Bi<sub>2</sub>Na<sub>3</sub>Cs<sub>3</sub> in P3m1 | PET-OMAD-S (machine-learned potential) (remark: without LO-TO splitting) | highest optical phonon frequency at Γ: 150 cm⁻¹
Cr<sub>2</sub>W<sub>4</sub>NbZrN<sub>4</sub> in I4mm, uniaxial ε_[001] = +2.4%, ε<sub>⊥</sub> = 0 | DFT-r2SCAN | electronic DOS in a window of about ±0.4 eV centered on the Fermi energy: 0.362 states/eV per atom | uniaxial tensile stress (negative in compression): 10.89 GPa
BaSF in C2/m | DFT (LDA) | volume per atom: 21.3 Å^3/atom [measured: volume = 22.68 Å³/atom (293 K, diffraction)]
Zn<sub>5</sub>PbS<sub>6</sub> in P3m1 | DFT-PBEsol | theoretical smallest valence-to-conduction band gap at the same k-point: 1.080 eV
Sc3S in Cmcm, -1.5% uniaxial strain along [010] | MACE-MPA-0 (machine-learned potential) | strain-induced change in total energy: 0.847 meV/atom | uniaxial tensile stress (negative in compression): -0.930 GPa
AlTlPAs in I4<sub>1</sub>md, fixed ScAlPAs cell | DFT-r2SCAN | theoretical band gap: 0.00 eV
PbMn<sub>4</sub>Sc<sub>4</sub>Si<sub>3</sub> in I4mm, spin-polarized, FM | DFT-HSE06 | theoretical band gap: 0.00 eV
Al<sub>5</sub>Te<sub>6</sub> in C2/m | DFT-HSE06 | min. optical phonon freq. at Γ (imag. as negative): 66.84 cm⁻¹
FeLuSi in Cmcm | DFT-PBEsol | polycrystalline Poisson's ratio ν (Hill average): 0.263 | longitudinal acoustic velocity (polycrystalline average): 5.011 km s⁻¹ | transverse wave speed c<sub>T</sub> in a polycrystalline solid: 2.841 km s⁻¹ | θ<sub>D</sub>^el: 376.7 K
Mo<sub>3</sub>W<sub>2</sub>Nb<sub>4</sub> in P-3m1 | PET-OMAD-S (machine-learned potential) | arithmetic mean of the Voigt and Reuss shear moduli: 72.03 GPa | Young's modulus (Voigt–Reuss–Hill average): 194.4 GPa | C11: 306.0 GPa | C12: 165.1 GPa | C13: 173.5 GPa | C33: 296.1 GPa
TaFe2Al in P4/mmm, on the lattice of VFe2Al | DFT-HSE06 (remark: without LO-TO splitting) | highest optical phonon frequency at Γ: 464 cm⁻¹
Zr<sub>3</sub>O in R-3c, +3% biaxial strain parallel to (11-20) | DFT-HSE06 | theoretical band gap: 0.00 eV
TaPdNi2 in P4/mmm, on the lattice of TaFeNi2 | PBEsol+DMFT | largest lasting magnetic moment of any d shell in the paramagnetic regime: 0.090 μB | largest instantaneous d-shell moment m<sub>inst</sub>: 1.012 μB | ratio of the quasiparticle effective mass to the band mass: 1.120
Ti<sub>2</sub>NbZr<sub>3</sub>Ge<sub>4</sub> in Amm2, -1.6% biaxial strain parallel to (100) | DFT-r2SCAN | spectral reflectance at 589 nm: 49.12 % | real refractive index (589 nm): 3.417 | Im(ñ) at 589 nm: 2.712 | real refractive index (193 nm): 2.271 | Im(ñ) at 193 nm: 2.543
VNb<sub>3</sub>C<sub>3</sub> in R3m | DFT-r2SCAN | lattice parameter along the a axis: 3.102 angstrom | lattice constant c: 29.89 angstrom | ρ: 7.312 g/cm3 | nearest-neighbor distance averaged over all atoms: 2.154 angstrom
Ru<sub>12</sub>LaB<sub>6</sub> in R-3m | DFT-r2SCAN | min. optical phonon freq. at Γ (imag. as negative): 90.63 cm⁻¹